Simulation summary

SCAN run on rock-salt potassium iodide finished: calculated smallest direct gap = 4.635 eV; vs measured: band gap = 6.2 eV (rocksalt)
PBE run on tetragonal germanium disulfide (110) (I-42d), 9.8 Å thick layer finished: calculated smallest direct gap = 2.025 eV
PBEsol run on orthorhombic magnesium orthostannate (Mg₂SnO₄) (Pbam), (010) face, 14.7 Å thick layer finished: calculated smallest direct gap = 3.054 eV
HSE06@PBE run on monoclinic AlGaO₃ (100) (C2/m), 20.9 Å thick layer finished: calculated smallest direct gap = 4.303 eV; vs measured: AlGaO3 (alloy, R-3c): band gap = 6.45 eV (film, XPS energy-loss onset)
HSE06@PBE run on Si (C2/m) finished: calculated smallest direct gap = 1.080 eV; vs measured: Si (Fd-3m): smallest direct gap = 3.4 eV (298 K, at Γ)
PBE+D3(BJ) run on In4Te2SeS (Cm), sheet, 1 layer finished: calculated smallest direct gap = 1.006 eV
PBEsol+D3 run on wurtzite InAs (P63mc), (10-10) surface, 7.4 Å film finished: calculated smallest direct gap = 0.937 eV; vs measured: InAs (wurtzite, P63mc): band gap = 0.48 eV (nanostructure, 10 K, polarized photocurrent spectroscopy)
HSE06+D3(BJ) run on SnO2, (001) film, about 8 Å thick, with Se for the outermost O finished: calculated smallest direct gap = 1.382 eV
HSE06@PBE run on γ-GaSe (R3m), sheet, 1 layer finished: calculated smallest direct gap = 2.996 eV; vs measured: GaSe (R3m): band gap = 3.0 eV (film, doped, 2 layers, 77 K, Scanning tunnelling spectroscopy)
PBE run on trigonal GaAlNAs (11-20) (P3m1), 9.0 Å thick layer finished: calculated smallest direct gap = 0.275 eV
PBEsol run on AlN (F-43m), (110) surface, 7.8 Å film finished: calculated smallest direct gap = 2.585 eV; vs measured: AlN (F-43m): smallest direct gap = 5.93 eV (film, spectroscopic ellipsometry)
HSE06@PBE run on beta-gallium(III) selenide (010) (Cc), 5.8 Å thick layer finished: calculated smallest direct gap = 2.543 eV; vs measured: bulk Ga2Se3 (β, Cc): band gap = 1.98 eV (300 K, electrical)